1. ordered Sn₀.₅Si₀.₅As [P3m1]: rev-vdW-DF2 N(E) within ~0.2 eV of EF 0.405 states/eV per atom, mean magnitude of the group velocity on the Fermi surface 5.652 10⁵ m/s
2. Ti₃SnO₈ [C2/m], +2.4% equibiaxial strain in (001): PET-OMat-S (machine-learned potential) E_strain 11.24 meV/atom, mean in-plane stress σ∥ (positive = tensile) 6.779 GPa
3. HfZr₂N₃ [C2/m], ε_[001] = -3%, uniaxial: r2SCAN meta-GGA N(E) within ~0.4 eV of EF 0.304 states/eV per atom, E_strain 12.71 meV/atom, axial stress under uniaxial loading (tensile positive) -11.39 GPa
4. 2H-tungsten diselenide, +1.5% equibiaxial strain in (0001): MACE-MPA-0+D3(BJ) (machine-learned potential) volume 21.1 Å^3/atom [experimental value: unstrained WSe2 (P63/mmc): volume 20.15 Å³/atom (diffraction)]
5. VTi₃Si₂Ge₂ [Pm], -1.2% equibiaxial strain in (010): DFT (PBEsol) volume 14.5 Å^3/atom
6. Li₂AgHF₂ [P3̄m1], +1.5% equibiaxial strain in (0001): DFT (PBEsol) (remark: doubtful) N(E) within ~0.2 eV of EF 0.070 states/eV per atom
7. ZrTaW₂N₄ [R3̄m]: DFT (PBEsol) formation energy per atom -0.75 eV atom⁻¹
8. Si₇Ge₃Sn₄ [Imm2], ε_[010] = +1%, uniaxial: PET-OMat-S (machine-learned potential) volume 25.3 Å^3/atom